DFT results

Y4Fe4B3C in I4mm, tetragonal | r2SCAN meta-GGA | net magnetic moment μ 0.51 Bohr magnetons per atom
Hg5MnSe2Te4 in P3m1, trigonal | vdW-DF-cx (remark: not the ground state) | net magnetic moment μ 0.41 Bohr magnetons per atom
GdScO2 in R-3m, rhombohedral, 12 GPa | HSE06 hybrid DFT | net magnetic moment μ 1.75 Bohr magnetons per atom
Sc2Mn2RuSn in C2/m, monoclinic | rMS-RPBEl | net magnetic moment μ 1.15 Bohr magnetons per atom
Sr3Fe2O5 in Immm, orthorhombic | v2-sregTM | net magnetic moment μ 0.71 Bohr magnetons per atom
FeNi2HgN in P4/mmm, tetragonal, using the FeNi2ZnN cell parameters | OFR2 (remark: doubtful: a control may not isolate what it is meant to, or may not be quite as described) | net magnetic moment μ 0.44 Bohr magnetons per atom
Nb2Co in Fmmm | optB88-vdW | net magnetic moment μ 0.05 Bohr magnetons per atom
ordered CuSn0.5Si0.5O3 in Pmm2, orthorhombic | DFT (PBEsol) (remark: not the ground state; doubtful: it relaxed to a cell whose proportions differ from the given one's by over 8%) | net magnetic moment μ 0.19 Bohr magnetons per atom
V2Mn3 in I4/mmm, tetragonal, using the V2Ru3 cell parameters | DFT (PBEsol) (remark: doubtful) | net magnetic moment μ 0.44 Bohr magnetons per atom
MnNi7 in Fm-3m, cubic, (001) biaxial strain, ε = -1.5% | r2SCAN meta-GGA | net magnetic moment μ 1.05 Bohr magnetons per atom
FePt2Ni in P4/mmm, tetragonal, ε_biax = +1% in the (001) plane, all other strains zero | r2SCAN+rVV10 | net magnetic moment μ 1.29 Bohr magnetons per atom
TbRu2B2 in I4/mmm, tetragonal | DFT (PBEsol) | net magnetic moment μ 1.23 Bohr magnetons per atom
Fe2Co in I4/mmm, tetragonal, 4 GPa | DFT (PBEsol) | net magnetic moment μ 2.29 Bohr magnetons per atom
Cr3WSb8 in P422, tetragonal, (110) biaxial strain, ε = -2.4% | optPBE-vdW | net magnetic moment μ 0.61 Bohr magnetons per atom
HfAl2Mn3 in P4/mmm, tetragonal | rev-vdW-DF2+SOC (remark: doubtful: the result may owe much to the strain of another method's geometry) | net magnetic moment μ 1.15 Bohr magnetons per atom
ScCo4Zn in F-43m, cubic | PBEsol+SOC | net magnetic moment μ 0.77 Bohr magnetons per atom
CeScSi in I4/mmm, tetragonal, (001) biaxial strain, ε = -2% | HSE06 hybrid DFT | net magnetic moment μ 0.64 Bohr magnetons per atom
MnSnS4 in P2/m, monoclinic, +3% shear, axes [010] and [001] | r2SCAN+rVV10 | net magnetic moment μ 0.50 Bohr magnetons per atom
NiZrO3 in R-3, rhombohedral | optB88-vdW | net magnetic moment μ 0.40 Bohr magnetons per atom
Mg3MnO4 in Pm-3m, cubic | r2SCAN meta-GGA | net magnetic moment μ 0.00 Bohr magnetons per atom
ordered Co2NiAl1.5In1.5 in I4/mmm, tetragonal | DFT (PBEsol) | net magnetic moment μ 0.15 Bohr magnetons per atom
CuAl2-type iron digermanide, 9 GPa | HSE06 hybrid DFT | net magnetic moment μ 0.67 Bohr magnetons per atom
LaMnSi in P4/nmm, tetragonal | PBEsol+SOC | net magnetic moment μ 0.59 Bohr magnetons per atom [experiment: saturation moment per atom 0.08 μB (PbFCl type)]
LiSmS2 in R-3m, rhombohedral, +1.12% shear, axes [0001] and [11-20] | r2SCAN meta-GGA | net magnetic moment μ 1.25 Bohr magnetons per atom
manganese monotelluride (MnTe) in Cmc2_1, orthorhombic, (100) biaxial strain, ε = -1.2% | DD-RSH-CAM | net magnetic moment μ 0.00 Bohr magnetons per atom
dinickel orthosilicate spinel, ε_biax = +1.6% in the (110) plane, all other strains zero | optB88-vdW | net magnetic moment μ 0.57 Bohr magnetons per atom
FeCo2Pb in Fm-3m | DFT-LDA | net magnetic moment μ 1.26 Bohr magnetons per atom
WCoIr in Imm2, orthorhombic | HISS (remark: doubtful: it relaxed to a cell whose proportions differ from the given one's by over 8%) | net magnetic moment μ 0.63 Bohr magnetons per atom
CuGeF6 in P-1, triclinic | DFT (PBEsol) | net magnetic moment μ 0.12 Bohr magnetons per atom
Fe3Al in Fm-3m | AM05 | net magnetic moment μ 1.46 Bohr magnetons per atom [experiment: saturation moment per atom 1.3 μB]
VAu5 in P2/m, monoclinic, (001) biaxial strain, ε = -0.75% | vdW-DF2 | net magnetic moment μ 0.00 Bohr magnetons per atom
XA-type Fe2CoSi | r2SCAN meta-GGA | net magnetic moment μ 1.30 Bohr magnetons per atom [experiment: saturation moment per atom 1.22 μB (polycrystal, 5 K, SQUID magnetometry at 5 T)]